Computed values

Crystal  Symmetry  System  Method  Remark  Result  measured
Ba2NiWO6  Fm-3m  -  LAK  -  average volume per atom 13.6 A^3/atom  volume 13.12 Å³/atom (diffraction)
D022 Pd3Ta  -  -  RPBE  -  net magnetization 0.00 μ_B/atom  -
CoP  Pnma  -  r²SCANh  -  elastic stiffness coefficient c33 361 GPa; elastic stiffness coefficient c44 115 GPa; elastic stiffness coefficient c66 124 GPa  -
ReK2H9  P-62m  -  r²SCANh  -  average volume per atom 12.0 A^3/atom  volume 12.23 Å³/atom (diffraction)
1T-FeI2  -  using the Hubbard-U-corrected r2SCAN-rVV10 structure  G0W0 from r²SCAN+U  -  calculated E_gap 2.60 eV  -
MgNi3C  Pm-3m  -  rev-vdW-DF2  -  longitudinal velocity of sound 6.28 km s⁻¹; transverse sound velocity vt 2.93 km s⁻¹; TD 428 K  Debye temperature 287 K (cubic antiperovskite, ceramic, calorimetric, specific heat at 8 T)
antifluorite Na2S  -  -  r²SCAN+D3  -  elastic stiffness coefficient c33 60.1 GPa; elastic stiffness coefficient c44 20.3 GPa; elastic stiffness coefficient c66 20.3 GPa  C44 21.3 GPa (antifluorite)
InKS2  C2/c  -  HSE06  -  calculated E_gap 3.22 eV  -
farringtonite Mg3P2O8  P2_1/c  -  PBE+D3  -  E_f -2.66 eV/atom  formation enthalpy -3790 kJ/mol
MgO  -  -  LDA  of the electrons alone, at long wavelengths  n 1.78; birefringence δ 0.000  refractive index 1.736 (fcc, at 589 nm)
B1 CeS  -  -  MS2  -  elastic stiffness coefficient c33 209 GPa; elastic stiffness coefficient c44 26.1 GPa; elastic stiffness coefficient c66 26.1 GPa  -
chalcopyrite ZnGeAs2  I-42d  -  PBE+D3  -  E_f -0.12 eV/atom  formation enthalpy -73.2 kJ/mol
chalcopyrite GaCuSe2  -  -  OFR2  -  average volume per atom 21.4 A^3/atom  volume 21.76 Å³/atom (293 K, diffraction)
MoCdTeO6  P-42_1m  -  r²SCAN+D3  D3 may have made this false  E_f -1.67 eV/atom  -
AlI3  P2_1/c  -  PBE+D3  -  E_f -0.60 eV/atom  formation enthalpy -315 kJ/mol, or -0.816 eV/atom (298 K)
rutile MnF2  -  -  r²SCAN+U, harmonic  without LO-TO splitting  maximum zone-center phonon frequency (no LO-TO splitting) 475 cm-1  highest zone-centre phonon 476 cm⁻¹ (polarized Raman scattering at room temperature)